DFT results

Al12MnMg16 [R3m, rhombohedral] / r2SCAN meta-GGA / formation energy per atom -0.01 eV per atom
RhCrLi4O6 [P1, triclinic] / r2SCAN+U / formation energy per atom -1.94 eV per atom
Zr2YLaO7 [Imma, orthorhombic] / r2SCAN meta-GGA / formation energy per atom -3.79 eV per atom
CaScAlSiO6 [P21/c] / r2SCAN meta-GGA / formation energy per atom -3.45 eV per atom
Zn2Pd6Fe [P4_2/mnm, tetragonal] / r2SCAN meta-GGA / formation energy per atom -0.37 eV per atom
Sn4Ag3 [C2/m, monoclinic] / r2SCAN meta-GGA / formation energy per atom 0.11 eV per atom
Ru2CoV [P4/mmm, tetragonal] / r2SCAN meta-GGA / formation energy per atom -0.08 eV per atom
bismuth selenoiodide [P2_1/m, monoclinic] / r2SCAN+rVV10 / formation energy per atom -0.48 eV per atom [measured: BiSeI (Pnma): formation enthalpy = -102.7 kJ/mol (powder, 298 K, EMF of concentration cells)]
Mg(O2)F2 [C2/m] / r2SCAN+rVV10 / formation energy per atom -2.27 eV per atom
Cd2Tm [P6/mmm, hexagonal] / r2SCAN meta-GGA / formation energy per atom -0.35 eV per atom
V4O3F9 [P1, triclinic] / r2SCAN+U / formation energy per atom -2.96 eV per atom
AlGa5In [P4/mmm, tetragonal] / r2SCAN meta-GGA / formation energy per atom 0.10 eV per atom
Rb2GeBr6 [Fm-3m, cubic] / r2SCAN+rVV10 / formation energy per atom -1.26 eV per atom
C8H5CoKO5 [C2/c, monoclinic] / r2SCAN+rVV10 / formation energy per atom -0.67 eV per atom
AcMoN3 [C2/c] / r2SCAN meta-GGA / formation energy per atom -1.07 eV per atom
InCuPt14 [Amm2, orthorhombic] / r2SCAN meta-GGA / formation energy per atom -0.10 eV per atom
MnKTeO6 [P312, trigonal] / r2SCAN meta-GGA / formation energy per atom -1.45 eV per atom
SnCoNiF6 [P312, trigonal] / r2SCAN+U / formation energy per atom -2.31 eV per atom
SrAg2 [Imma] / r2SCAN meta-GGA / formation energy per atom -0.29 eV per atom
Zn2Pd3Sr2 [C2/m, monoclinic] / r2SCAN meta-GGA / formation energy per atom -0.54 eV per atom
Ta4Mo3Pt [Pmmm] / r2SCAN meta-GGA / formation energy per atom -0.33 eV per atom
Zr6BI12 [R-3] / r2SCAN+rVV10 / formation energy per atom -1.13 eV per atom
AgPd3B [Pm-3m, cubic] / r2SCAN meta-GGA / formation energy per atom -0.18 eV per atom
HfZrIrPd [F-43m] / r2SCAN meta-GGA / formation energy per atom -0.80 eV per atom